DFT results

DFT-PBEsol predicts that TiIrGeSi in #99 has a DOS within ~0.2 eV of E$_{F}$ of 0.573 states/eV per atom, a Fermi velocity averaged over the Fermi surface of 3.645 10⁵ m/s, a single-crystal elastic constant C11 of 290.0 GPa, a single-crystal elastic constant C12 of 118.7 GPa, a single-crystal elastic constant C13 of 128.8 GPa and a single-crystal elastic constant C33 of 256.1 GPa. RS-DDH gives Ca$_{2}$SnO$_{4}$ in #55 (at 12 GPa) a calculated bandgap energy of 5.8 eV. In the lab, Ca2SnO4 (Pbam) at ambient pressure shows a band gap of 5.05 eV. DFT-HSE06 gives Ag2HgGeS3Te in Cm a formation energy of -0.3 eV atom⁻¹. SOGGA gives Li$_{3}$TaS$_{4}$ in #215 a lowest ω$_{opt}$(Γ) (< 0 if imaginary) of 86.81 cm-1, an ε$_{∞}$ (isotropic average) of 3.071, a direction-averaged n(0) of 1.752 and a birefringence (n$_{e}$ − n$_{o}$) of 0.000. DFT-PBEsol predicts that Lu$_{5}$YO$_{9}$ in #156 has a single-crystal elastic constant C13 of 109.1 GPa, a single-crystal elastic constant C33 of 196.1 GPa, a single-crystal elastic constant C44 of 88.17 GPa, an isotropic Poisson ratio (VRH) of 0.364, a polycrystalline longitudinal elastic wave velocity v$_{l}$ of 4.814 km/s and a polycrystalline shear wave velocity of 2.227 km/s. PET-OMAD-S (machine-learned potential) gives Cu$_{4}$SnTe$_{4}$ in #121 (remark: without LO-TO splitting) a highest-frequency Γ mode without LO–TO splitting of 189 cm-1. DFT-PBEsol gives Ge$_{2}$Sn$_{4}$SiC in #38 a DOS within ~0.2 eV of E$_{F}$ of 0.212 states/eV per atom. DFT-PBEsol predicts that LiYPdSi in #216 (remark: doubtful) has a static relative permittivity of 25. r2SCAN+rVV10+SOC predicts that BaRhIrSi$_{2}$ in #119 has a calculated bandgap energy of 0.0 eV. DFT-HSE06 predicts that MnCoPtNi in Pmmm (-1.5% biaxial strain in the (001) plane) has a DOS within ~0.2 eV of E$_{F}$ of 0.254 states/eV per atom, a spin polarization around the Fermi energy of -38.62 %, a highest spin moment of any atom of 4.207 Bohr magnetons, an E(ε) − E(0) of 3.140 meV per atom and an average in-plane stress (σ$_{xx}$ + σ$_{yy}$)/2 (tensile > 0) of -2.292 GPa. sX-LDA gives YSeI in #59 (-2% biaxial strain in the (001) plane) a calculated lowest direct bandgap of 2.509 eV, an E(ε) − E(0) of 7.451 meV per atom and an average in-plane stress (σ$_{xx}$ + σ$_{yy}$)/2 (tensile > 0) of -1.773 GPa. DFT-HSE06 gives Sr4LaZn in P4/mmm a mean atomic volume of 44 Å3/atom. DFT-r2SCAN predicts that BeTe in F-43m (-2.25% uniaxial strain along [110]) has a lowest ω$_{opt}$(Γ) (< 0 if imaginary) of 457.4 cm-1, an average lattice thermal conductivity at 300 K of 82.06 W m⁻¹ K⁻¹ and a lattice thermal conductivity (κ$_{xx}$ + κ$_{yy}$ + κ$_{zz}$)/3 at 300 K with one isotope per element of 167.1 W m⁻¹ K⁻¹. DFT-PBEsol gives CdAgCu in #107 a DOS within ~0.2 eV of E$_{F}$ of 0.269 states/eV per atom, a G$_{Hill}$ of 27.21 GPa, an aggregate Young's modulus Y (VRH) of 75.55 GPa, a directionally averaged bare plasma frequency of 8.818 eV, an intraband plasma energy for polarisation parallel to the basal plane of 9.078 eV and an intraband plasma frequency ω$_{p}$ (E ∥ c) of 8.271 eV. DFT-HSE06 predicts that MgCdZn3S5 in R3m (-1% biaxial strain in the (0001) plane) has a calculated bandgap energy of 2.9 eV. DFT-HSE06 gives CrRh$_{2}$ in #63 a mean atomic volume of 13 Å3/atom. DFT-PBEsol predicts that SnSiGe5C in Cm has a polycrystalline longitudinal elastic wave velocity v$_{l}$ of 5.159 km/s, a polycrystalline shear wave velocity of 2.988 km/s and a θ$_{D}$^el of 361.3 K. DFT-r2SCAN gives Ca$_{4}$SeSF$_{4}$ in #12 a mean atomic volume of 18 Å3/atom. DFT-HSE06 gives Mg$_{3}$PCl$_{3}$ in #6 a calculated bandgap energy of 2.9 eV. vdW-DF-cx gives CdSnAsSb in #24 (remark: doubtful: it includes the strain energy of another functional's geometry) a formation energy of 0.0 eV atom⁻¹. DFT-HSE06 predicts that Ta6Cd3Ag in Amm2 has a mean atomic volume of 19 Å3/atom. DD-r2SCANH predicts that KAgBr$_{2}$ in #129 has a calculated lowest direct bandgap of 4.956 eV. vdW-DF2 gives ordered MgS$_{0.25}$Se$_{0.75}$ in #221 (-0.5% uniaxial strain along [001]) a mean atomic volume of 21 Å3/atom. DFT-PBEsol gives B1 ScS (+2.4% uniaxial strain along [110]) a lowest ω$_{opt}$(Γ) (< 0 if imaginary) of 314.0 cm-1. vdW-DF-cx gives phi-AgIn2 in I4/mcm (at 2 GPa) a mean atomic volume of 21 Å3/atom. Experiment gives AgIn2 (I4/mcm) at ambient pressure a volume of 22.17 Å³/atom (diffraction). DFT-PBEsol gives Y$_{2}$InSi in #38 a lowest ω$_{opt}$(Γ) (< 0 if imaginary) of 98.95 cm-1, an electron-phonon coupling strength λ of 0.295 and an electronic mean free path ℓ at 300 K of 5.558 nm. DFT-PBEsol predicts that AgLiTe in #62 (remark: without LO-TO splitting) has a highest-frequency Γ mode without LO–TO splitting of 347 cm-1. DFT (LDA) predicts that GaBAsSb in #25 (remark: without LO-TO splitting) has a highest-frequency Γ mode without LO–TO splitting of 566 cm-1. DFT-HSE06 gives Pt6InGe in P4/mmm (remark: without LO-TO splitting) a highest-frequency Γ mode without LO–TO splitting of 192 cm-1. r2SCAN+rVV10 predicts that CaTl$_{2}$SnSe$_{4}$ in #121 has a harmonic mean of the directional hole effective masses of 0.401 m0. DFT-PBEsol predicts that Li$_{3}$NbO$_{4}$ in #139 (remark: without LO-TO splitting) has a highest-frequency Γ mode without LO–TO splitting of 685 cm-1. DFT-PBEsol predicts that AlAsO4 in P21 has a formation energy of -2.0 eV atom⁻¹. In the lab, AlAsO4 (P3121) shows a formation enthalpy of -1431.1 kJ/mol (298.15 K).